DFT results

Na4CO4 (space group P-1) by r2SCAN => V/N 11.2 Å3/atom
Sr2CrNpO6 (space group I4/m) by r2SCAN+U => V/N 13.4 Å3/atom
demartinite (potassium hexafluorosilicate) by r2SCAN => V/N 13.8 Å3/atom; vs expt.: volume = 14.16 Å³/atom (diffraction)
Zr3Cu4Si2 (space group P-62m) by r2SCAN => V/N 15.4 Å3/atom; vs expt.: volume = 15.55 Å³/atom (diffraction)